DFT results

formula, space group, case, method, remark, result, expt.
Pd1 Se1 Te1, P3m1, +2% biaxial strain in the (11-20) plane, PBE+D3(BJ), -, DOS within ~0.2 eV of E_F 0.481 states/eV per atom; strain energy per atom 4.659 meV per atom; mean in-plane stress σ_∥ (positive = tensile) 1.753 GPa, -
HfGeO4, P-4m2, -, GW (G₀W₀@PBE), -, theoretical bandgap 2.3 eV, -
cubic perovskite SrNbO₃, -, -, DFT-PBE, -, compression modulus 174 GPa, -
Co4 Nb1 Ta1, P6̄m2, -1% biaxial strain in the (0001) plane, DFT-PBEsol, -, cell volume per atom 12 Å³ per atom, -
westerveldite (FeAs), -, +3.6% shear strain between [001] and [100], DFT-PBE, -, largest single-site spin moment (m_max) 1.152 Bohr magnetons; strain energy per atom 5.760 meV per atom; τ_shear 3.774 GPa, "unstrained FeAs (MnP type, Pnma): ordered moment 0.51 μB (for Fe, double-helix order)"
Al1 Ga1 O3, R3c, -, WC, -, theoretical bandgap 3.6 eV, "Al1 Ga1 O3 (alloy, R-3c): band gap 6.45 eV (film, XPS energy-loss onset)"
ScCuSTe, Pmm2, -3% uniaxial strain along [001], DFT-r2SCAN, -, length of lattice vector a 4.067 angstrom; lattice parameter b 4.842 angstrom; c-axis lattice parameter 4.356 angstrom; density 5.191 g cm⁻³; average nearest-neighbor distance 2.460 angstrom; minimum distance from S to its nearest neighbors 2.321 angstrom, -
IrNiGeSi, Pmn21, -, SevenNet-l3i5 (machine-learned potential), without LO-TO splitting, ω_max(Γ) 309 cm⁻¹, -